Relaxed structures from a DFT study of Ni on Cd's site in CdS (F-43m)

They can include metastable forms and reference structures, such as a clean host or a free molecule. Learned potentials proposed many of the starting structures, and made any amorphous part.

A periodic cell (Cd26NiS27, charge +2), relaxed in HSE06:
54
Lattice="-8.8163 0 8.8163 0 8.8163 8.8163 -8.8163 8.8163 0" pbc="T T T"
Cd -5.9 5.938 0.053
Cd -2.94 0.083 2.943
Cd -5.884 2.958 2.929
Cd -2.92 5.819 2.922
Cd -8.761 5.937 2.922
Cd -5.819 8.743 3.001
Cd -8.834 11.735 2.964
S -4.405 4.382 4.41
S -10.266 10.265 4.434
S -7.33 7.33 4.451
Cd -2.994 8.758 5.819
Cd -5.876 0.081 5.873
Cd -2.931 2.958 5.89
Cd -5.891 5.818 5.9
Cd -11.75 5.888 5.884
Cd -0.054 5.936 5.895
Cd -8.801 8.806 5.921
Cd -5.889 11.771 5.888
S -4.438 7.338 7.335
S -7.344 10.296 7.348
S -7.377 4.33 7.377
S -10.28 7.326 7.353
S -13.204 10.262 7.368
S -10.27 13.24 7.36
Ni -8.817 0.162 8.817
Cd -8.817 5.877 8.816
Cd -2.917 5.935 8.761
Cd -11.713 8.805 8.831
Cd -5.917 8.808 8.803
Cd -14.673 11.732 8.801
Cd -8.813 11.75 8.818
Cd -2.963 11.737 8.825
S -10.055 16.43 10.067
S -16.256 9.978 10.2
S -10.255 4.33 10.255
S -13.188 7.332 10.3
S -7.352 7.328 10.279
S -10.285 10.296 10.286
S -4.424 10.266 10.266
S -13.206 13.248 10.266
S -7.356 13.241 10.276
Cd -5.886 5.889 11.748
Cd -8.829 8.808 11.713
Cd -11.745 11.77 11.742
S -10.298 7.336 13.19
S -13.227 10.303 13.222
S -7.365 10.267 13.204
S -16.182 13.247 13.243
S -10.269 13.252 13.202
S -13.224 16.183 13.224
Cd -8.806 11.74 14.663
S -10.192 9.996 16.249
S -13.246 13.251 16.183
S -16.387 16.432 16.39

A periodic cell (Cd26NiS27, charge -2), relaxed in HSE06 with forces of up to 0.14 eV/Å left:
54
Lattice="-8.8163 0 8.8163 0 8.8163 8.8163 -8.8163 8.8163 0" pbc="T T T"
Cd -5.872 2.966 2.925
S -4.399 4.435 4.399
S -7.345 7.36 4.378
S -10.283 10.298 4.388
Cd -8.812 8.834 5.845
Cd -2.925 2.967 5.864
Cd -5.88 5.919 5.874
S -7.335 4.407 7.334
S -10.281 7.356 7.34
S -4.383 7.359 7.343
S -13.219 10.302 7.329
S -7.343 10.294 7.341
S -10.277 13.247 7.338
Cd -8.81 5.87 8.807
Cd -11.772 8.838 8.81
Cd -5.85 8.836 8.809
Cd -8.813 11.794 8.811
Ni -8.805 17.587 8.808
Cd -14.775 11.683 8.871
Cd -11.682 14.775 8.876
S -16.357 10.12 10.066
S -10.135 16.317 10.126
S -10.28 4.405 10.281
S -13.234 7.361 10.275
S -7.341 7.356 10.282
S -10.28 10.297 10.282
S -4.391 10.298 10.284
S -13.226 13.217 10.259
S -7.339 13.248 10.277
Cd -14.786 8.923 11.647
Cd -11.737 5.919 11.737
Cd -17.552 11.679 11.651
Cd -8.886 14.777 11.675
Cd -11.672 17.589 11.669
Cd -8.811 8.839 11.775
Cd -11.772 11.775 11.775
Cd -14.68 14.69 11.756
S -10.274 7.36 13.238
S -13.218 10.253 13.22
S -7.329 10.302 13.226
S -16.175 13.218 13.208
S -10.255 13.216 13.229
S -13.214 16.181 13.216
Cd -14.668 11.772 14.667
Cd -11.756 14.686 14.677
Cd -11.648 8.925 14.789
Cd -8.882 11.676 14.783
Cd -17.551 14.781 14.756
Cd -14.755 17.593 14.756
S -13.207 13.216 16.177
S -16.294 16.32 16.298
S -10.066 10.108 16.372
Cd -11.654 11.678 17.551
Cd -14.754 14.779 17.551

A periodic cell (Cd26NiS27, charge -2), relaxed in HSE06:
54
Lattice="-8.8163 0 8.8163 0 8.8163 8.8163 -8.8163 8.8163 0" pbc="T T T"
Cd -5.871 2.958 2.929
S -4.4 4.428 4.399
S -7.339 7.354 4.384
S -10.286 10.299 4.389
Cd -2.924 2.968 5.869
Cd -5.864 5.918 5.872
Cd -8.812 8.834 5.851
S -7.331 4.416 7.329
S -10.281 7.355 7.336
S -4.372 7.363 7.346
S -13.221 10.302 7.328
S -7.34 10.294 7.337
S -10.275 13.255 7.341
Cd -8.809 5.881 8.807
Cd -11.763 8.836 8.807
Cd -5.857 8.833 8.809
Ni -0.009 8.784 8.793
Cd -14.751 11.709 8.832
Cd -8.811 11.784 8.808
Cd -11.705 14.751 8.861
S -16.284 10.173 10.143
S -10.186 16.258 10.204
S -10.286 4.415 10.286
S -13.228 7.354 10.28
S -7.336 7.353 10.284
S -10.28 10.295 10.281
S -4.387 10.297 10.282
S -13.228 13.212 10.257
S -7.337 13.243 10.28
Cd -14.755 8.871 11.676
Cd -17.596 11.707 11.678
Cd -8.851 14.746 11.705
Cd -11.704 17.61 11.7
Cd -11.739 5.918 11.754
Cd -8.809 8.835 11.764
Cd -11.765 11.771 11.761
Cd -14.68 14.69 11.754
S -10.271 7.363 13.248
S -13.224 10.258 13.211
S -7.333 10.299 13.231
S -16.177 13.213 13.206
S -10.262 13.218 13.221
S -13.218 16.177 13.215
Cd -8.845 11.718 14.743
Cd -14.676 11.77 14.669
Cd -11.756 14.694 14.677
Cd -17.569 14.754 14.732
Cd -14.728 17.613 14.729
Cd -11.685 8.895 14.751
S -13.214 13.219 16.17
S -16.224 16.261 16.249
S -10.154 10.201 16.281
Cd -11.692 11.719 17.588
Cd -14.725 14.747 17.585

A periodic cell (Cd26NiS27, charge +2, net moment 2 μB), relaxed in HSE06:
54
Lattice="-8.8163 0 8.8163 0 8.8163 8.8163 -8.8163 8.8163 0" pbc="T T T"
Cd -2.923 2.922 0.023
Cd -5.889 5.902 0.02
Cd -2.937 0.047 2.936
Cd -0.023 2.923 2.925
Cd -5.88 2.953 2.936
Cd -8.798 5.902 2.927
Cd -2.942 5.877 2.942
Cd -5.896 8.808 2.919
S -4.407 4.4 4.409
S -7.349 7.349 4.415
S -10.278 10.276 4.419
Cd -5.881 0.046 5.88
Cd -8.794 2.922 5.894
Cd -2.937 2.951 5.879
Cd -11.757 5.885 5.875
Cd -5.873 5.878 5.874
Cd -0.021 5.901 5.888
Cd -8.817 8.822 5.896
Cd -2.917 8.808 5.899
S -10.284 7.332 7.348
S -7.345 10.285 7.347
S -7.349 4.402 7.351
S -4.414 7.35 7.351
S -13.213 10.276 7.354
S -10.279 13.225 7.353
Cd -5.891 2.923 8.792
Cd -8.816 5.882 8.816
Cd -2.928 5.901 8.794
Cd -11.736 8.821 8.816
Cd -5.896 8.822 8.817
Cd -8.817 11.76 8.816
Ni -8.813 17.611 8.819
S -16.315 10.13 10.132
S -10.146 16.312 10.145
S -10.281 4.402 10.284
S -13.217 7.349 10.284
S -7.346 7.332 10.286
S -10.285 10.284 10.287
S -4.417 10.278 10.279
S -13.226 13.219 10.272
S -7.353 13.226 10.28
Cd -8.816 8.822 11.736
Cd -5.875 5.885 11.757
Cd -11.756 11.77 11.756
S -10.282 7.349 13.218
S -13.222 10.269 13.226
S -7.353 10.278 13.215
S -16.176 13.219 13.223
S -10.271 13.218 13.229
S -13.224 16.172 13.225
Cd -14.692 11.77 14.693
S -13.22 13.218 16.179
S -10.129 10.127 16.321
S -16.302 16.312 16.305

A periodic cell (Cd26NiS27, charge +2), relaxed in DD-RSH-CAM:
54
Lattice="-8.8163 0 8.8163 0 8.8163 8.8163 -8.8163 8.8163 0" pbc="T T T"
Cd -2.92 0.017 2.916
Cd -2.928 5.839 2.923
Cd -8.821 5.948 2.899
Cd -8.796 11.719 2.931
Cd -5.865 8.797 2.954
S -4.406 4.381 4.411
S -7.337 7.325 4.433
S -10.276 10.269 4.423
Cd -5.897 0.019 5.901
Cd -5.884 5.84 5.896
Cd -11.76 5.892 5.867
Cd -8.811 8.815 5.892
Cd -2.95 8.801 5.862
Cd -11.741 11.765 5.89
S -4.422 7.33 7.346
S -7.348 10.286 7.349
S -7.349 4.354 7.361
S -10.278 7.322 7.355
S -13.207 10.274 7.356
S -10.279 13.237 7.353
Ni -8.816 0.084 8.817
Cd -14.735 5.944 8.803
Cd -8.816 5.855 8.816
Cd -2.895 5.944 8.831
Cd -11.742 8.818 8.821
Cd -5.888 8.819 8.812
Cd -8.815 11.776 8.817
Cd -14.696 11.719 8.852
S -16.208 10.15 10.239
S -10.174 16.303 10.18
S -10.281 4.354 10.273
S -13.206 7.328 10.29
S -7.353 7.324 10.278
S -10.283 10.286 10.286
S -4.423 10.276 10.279
S -13.212 13.238 10.274
S -7.351 13.237 10.283
Cd -8.82 8.817 11.742
Cd -5.888 11.767 11.745
Cd -5.875 5.89 11.763
Cd -11.748 11.784 11.753
S -10.292 7.327 13.203
S -13.224 10.292 13.224
S -7.354 10.272 13.212
S -16.186 13.234 13.229
S -10.265 13.235 13.218
S -13.225 16.18 13.224
Cd -8.811 5.947 14.736
Cd -8.838 11.725 14.699
Cd -14.703 11.784 14.693
S -10.242 10.159 16.209
S -13.238 13.239 16.172
S -16.269 16.303 16.273
Cd -11.756 11.724 17.596

A periodic cell (Cd26NiS27, charge +1, net moment 3 μB), relaxed in DD-RSH-CAM with forces of up to 0.11 eV/Å left:
54
Lattice="-8.8163 0 8.8163 0 8.8163 8.8163 -8.8163 8.8163 0" pbc="T T T"
Cd -2.929 0.017 2.929
Cd -5.891 2.965 2.926
S -4.407 4.4 4.409
S -7.348 7.347 4.402
S -10.287 10.285 4.416
Cd -5.886 0.017 5.886
Cd -8.82 2.907 5.916
Cd -2.925 2.964 5.89
Cd -5.875 5.892 5.874
Cd -8.815 8.821 5.88
S -7.345 4.405 7.346
S -10.286 7.339 7.346
S -4.401 7.347 7.349
S -13.216 10.285 7.344
S -7.345 10.283 7.348
S -10.272 13.25 7.36
Cd -11.717 2.908 8.814
Cd -5.915 2.908 8.818
Cd -8.816 5.883 8.816
Cd -11.754 8.821 8.816
Cd -5.878 8.821 8.817
Cd -8.816 11.764 8.816
Cd -11.745 14.725 8.839
Ni -8.813 17.575 8.818
S -16.262 10.187 10.186
S -10.233 16.235 10.233
S -10.286 4.406 10.288
S -13.23 7.347 10.285
S -7.345 7.34 10.288
S -10.285 10.283 10.286
S -4.414 10.286 10.29
S -13.241 13.204 10.273
S -7.358 13.251 10.274
Cd -8.814 2.908 11.718
Cd -14.727 8.846 11.722
Cd -8.841 14.726 11.744
Cd -11.758 5.893 11.758
Cd -8.816 8.822 11.754
Cd -11.758 11.766 11.759
Cd -14.69 14.697 11.758
S -10.283 7.348 13.233
S -13.224 10.272 13.226
S -7.344 10.286 13.219
S -16.175 13.204 13.207
S -10.271 13.205 13.243
S -13.223 16.174 13.225
Cd -11.721 8.847 14.728
Cd -14.69 11.766 14.691
Cd -17.608 14.725 14.704
Cd -11.758 14.697 14.691
S -13.206 13.204 16.179
S -16.214 16.235 16.215
S -10.184 10.184 16.267
Cd -14.705 14.725 17.609

A periodic cell (Cd26NiS27, net moment 2 μB), relaxed in DD-RSH-CAM:
54
Lattice="-8.8163 0 8.8163 0 8.8163 8.8163 -8.8163 8.8163 0" pbc="T T T"
Cd -2.911 0.005 2.915
Cd -5.876 2.937 2.939
Cd -8.809 5.923 2.906
Cd -2.927 5.852 2.934
Cd -5.878 8.805 2.938
Cd -8.8 11.734 2.932
S -4.405 4.392 4.411
S -7.337 7.335 4.426
S -10.276 10.276 4.416
Cd -5.902 0.006 5.903
Cd -11.76 5.887 5.872
Cd -5.883 5.852 5.889
Cd -8.811 8.815 5.886
Cd -2.945 8.81 5.872
Cd -11.751 11.756 5.881
S -4.418 7.338 7.342
S -7.343 10.284 7.347
S -7.357 4.375 7.357
S -10.281 7.336 7.351
S -13.217 10.276 7.355
S -10.281 13.221 7.351
Ni -8.821 0.057 8.811
Cd -14.727 5.923 8.823
Cd -8.816 5.872 8.816
Cd -2.902 5.925 8.815
Cd -11.748 8.815 8.82
Cd -5.883 8.816 8.814
Cd -14.702 11.732 8.831
Cd -8.814 11.758 8.817
S -16.218 10.189 10.232
S -10.191 16.262 10.2
S -10.274 4.375 10.277
S -13.207 7.335 10.296
S -7.35 7.338 10.283
S -10.286 10.285 10.288
S -4.409 10.276 10.28
S -13.215 13.238 10.274
S -7.345 13.217 10.288
Cd -8.82 8.816 11.748
Cd -11.754 11.774 11.749
Cd -5.874 5.885 11.757
S -10.29 7.339 13.215
S -13.228 10.289 13.221
S -7.353 10.276 13.222
S -16.173 13.239 13.234
S -10.278 13.24 13.211
S -13.225 16.172 13.224
Cd -8.818 5.926 14.73
Cd -8.833 11.741 14.693
Cd -14.699 11.774 14.695
S -10.239 10.204 16.21
S -13.237 13.241 16.171
S -16.248 16.262 16.257
Cd -11.755 11.741 17.617

A periodic cell (Cd26NiS27, charge -1, net moment 1 μB), relaxed in DD-RSH-CAM:
54
Lattice="-8.8163 0 8.8163 0 8.8163 8.8163 -8.8163 8.8163 0" pbc="T T T"
S -4.408 4.398 4.409
S -7.34 7.34 4.396
S -10.281 10.284 4.394
Cd -5.878 5.885 5.878
Cd -8.812 8.82 5.861
Cd -11.756 11.743 5.878
S -7.343 4.397 7.345
S -10.287 7.347 7.346
S -4.393 7.341 7.342
S -7.341 10.285 7.343
S -10.29 13.219 7.343
S -13.242 10.283 7.351
Ni -8.81 0.021 8.816
Cd -8.816 5.871 8.816
Cd -11.773 8.82 8.82
Cd -5.86 8.82 8.812
Cd -8.817 11.768 8.816
Cd -11.705 14.741 8.844
Cd -14.743 11.723 8.863
S -16.243 10.212 10.214
S -10.196 16.225 10.199
S -10.288 4.399 10.29
S -13.238 7.341 10.292
S -7.344 7.346 10.288
S -10.291 10.285 10.291
S -4.39 10.283 10.283
S -13.221 13.228 10.271
S -7.341 13.219 10.291
Cd -14.741 8.867 11.708
Cd -17.588 11.726 11.71
Cd -8.845 14.74 11.707
Cd -11.694 17.597 11.695
Cd -11.756 5.885 11.754
Cd -8.821 8.82 11.772
Cd -5.878 11.743 11.754
Cd -11.768 11.773 11.767
Cd -14.68 14.697 11.767
S -10.291 7.34 13.238
S -13.222 10.267 13.226
S -7.35 10.283 13.243
S -16.174 13.228 13.227
S -10.27 13.228 13.223
S -13.222 16.19 13.224
Cd -11.705 8.867 14.742
Cd -8.865 11.722 14.742
Cd -14.68 11.773 14.682
Cd -17.605 14.738 14.739
Cd -11.768 14.696 14.681
Cd -14.755 17.594 14.753
S -10.204 10.206 16.247
S -13.224 13.227 16.179
S -16.25 16.217 16.249
Cd -11.705 11.722 17.586
Cd -14.741 14.739 17.603

A periodic cell (Cd26NiS27, charge -2), relaxed in DD-RSH-CAM:
54
Lattice="-8.8163 0 8.8163 0 8.8163 8.8163 -8.8163 8.8163 0" pbc="T T T"
Ni -0.041 0.053 0.05
Cd -5.871 2.972 2.918
S -4.398 4.43 4.397
S -7.351 7.359 4.384
S -10.28 10.288 4.392
Cd -8.802 2.915 5.894
Cd -2.916 2.972 5.862
Cd -5.872 5.914 5.862
Cd -8.811 8.83 5.867
S -7.335 4.423 7.333
S -10.28 7.35 7.335
S -4.392 7.358 7.347
S -13.2 10.293 7.318
S -7.343 10.292 7.341
S -10.265 13.249 7.336
Cd -11.706 2.906 8.799
Cd -5.886 2.922 8.793
Cd -8.809 5.891 8.807
Cd -11.748 8.831 8.806
Cd -5.872 8.83 8.808
Cd -8.809 11.776 8.808
Cd -11.736 14.713 8.828
S -16.239 10.212 10.145
S -10.226 16.221 10.214
S -10.273 4.411 10.275
S -7.336 7.349 10.282
S -13.222 7.354 10.266
S -10.274 10.293 10.276
S -4.399 10.289 10.282
S -13.226 13.211 10.271
S -7.339 13.25 10.266
Cd -8.795 2.906 11.702
Cd -11.741 5.907 11.743
Cd -14.722 8.849 11.701
Cd -8.839 14.716 11.728
Cd -11.734 17.624 11.73
Cd -8.807 8.832 11.75
Cd -11.756 11.757 11.758
Cd -14.689 14.689 11.751
S -10.264 7.354 13.227
S -13.217 10.262 13.221
S -7.321 10.292 13.208
S -16.174 13.216 13.214
S -10.268 13.21 13.229
S -13.223 16.165 13.224
Cd -11.703 8.848 14.726
Cd -14.679 11.763 14.679
Cd -11.751 14.688 14.689
Cd -17.577 14.754 14.729
Cd -14.716 17.627 14.718
S -13.212 13.215 16.175
S -10.148 10.203 16.254
S -16.272 16.323 16.277
Cd -14.726 14.751 17.58

A periodic cell (Cd26NiS27, charge -2, net moment 2 μB), relaxed in DD-RSH-CAM:
54
Lattice="-8.8163 0 8.8163 0 8.8163 8.8163 -8.8163 8.8163 0" pbc="T T T"
Cd -5.866 2.958 2.923
S -4.395 4.425 4.394
S -7.341 7.352 4.39
S -10.28 10.29 4.388
Cd -2.923 2.959 5.86
Cd -5.872 5.902 5.865
Cd -8.811 8.829 5.856
S -7.334 4.412 7.334
S -10.279 7.348 7.334
S -4.396 7.351 7.34
S -13.214 10.298 7.33
S -7.34 10.289 7.339
S -10.278 13.237 7.336
Ni -8.827 0.047 8.83
Cd -8.806 5.88 8.804
Cd -11.754 8.832 8.802
Cd -5.86 8.829 8.809
Cd -14.728 11.725 8.833
Cd -8.808 11.78 8.806
Cd -11.713 14.743 8.844
S -16.225 10.218 10.192
S -10.206 16.228 10.202
S -10.273 4.408 10.274
S -7.334 7.348 10.281
S -13.217 7.356 10.274
S -10.275 10.292 10.277
S -4.393 10.29 10.281
S -13.22 13.223 10.271
S -7.338 13.238 10.279
Cd -11.737 5.901 11.738
Cd -14.734 8.865 11.697
Cd -17.584 11.723 11.698
Cd -8.851 14.744 11.708
Cd -11.709 17.598 11.704
Cd -8.803 8.832 11.756
Cd -11.758 11.766 11.758
Cd -14.682 14.691 11.757
S -10.273 7.356 13.221
S -13.218 10.27 13.221
S -7.33 10.297 13.218
S -16.174 13.229 13.224
S -10.269 13.223 13.222
S -13.222 16.179 13.224
Cd -11.698 8.865 14.736
Cd -8.839 11.721 14.733
Cd -14.678 11.77 14.678
Cd -11.758 14.69 14.681
Cd -17.59 14.761 14.737
Cd -14.735 17.617 14.736
S -10.192 10.213 16.233
S -13.222 13.228 16.176
S -16.241 16.26 16.244
Cd -11.701 11.721 17.585
Cd -14.735 14.76 17.591

A periodic cell (Cd26NiS27, charge +2, net moment 2 μB), relaxed in DD-RSH-CAM:
54
Lattice="-8.8163 0 8.8163 0 8.8163 8.8163 -8.8163 8.8163 0" pbc="T T T"
Cd -2.942 0.026 2.941
Cd -5.886 2.964 2.93
Cd -8.833 5.912 2.926
S -4.407 4.404 4.409
S -7.347 7.347 4.407
S -10.282 10.285 4.418
Cd -5.876 0.027 5.875
Cd -8.822 2.912 5.912
Cd -2.931 2.963 5.885
Cd -11.754 5.88 5.878
Cd -5.876 5.892 5.875
Cd -8.814 8.824 5.883
S -7.345 4.4 7.346
S -10.284 7.337 7.349
S -4.406 7.347 7.348
S -7.346 10.284 7.348
S -13.214 10.285 7.35
S -10.279 13.237 7.353
Cd -11.721 2.913 8.81
Cd -5.91 2.913 8.822
Cd -14.705 5.912 8.801
Cd -8.816 5.88 8.817
Cd -2.927 5.912 8.831
Cd -11.75 8.824 8.818
Cd -5.882 8.825 8.815
Cd -8.816 11.77 8.816
Ni -8.814 17.563 8.818
S -16.271 10.18 10.177
S -10.243 16.246 10.243
S -10.285 4.4 10.288
S -13.225 7.347 10.286
S -7.347 7.337 10.286
S -10.284 10.284 10.286
S -4.417 10.286 10.283
S -13.23 13.208 10.274
S -7.353 13.238 10.28
Cd -8.81 2.913 11.722
Cd -14.727 8.844 11.721
Cd -11.756 5.892 11.757
Cd -5.878 5.879 11.755
Cd -8.818 8.825 11.75
Cd -11.759 11.765 11.76
S -10.284 7.347 13.227
S -13.223 10.262 13.226
S -7.349 10.286 13.216
S -16.175 13.208 13.218
S -10.272 13.207 13.233
S -13.224 16.154 13.225
Cd -8.8 5.912 14.706
Cd -11.72 8.844 14.729
Cd -14.689 11.765 14.69
S -13.216 13.207 16.177
S -16.204 16.246 16.207
S -10.175 10.178 16.275
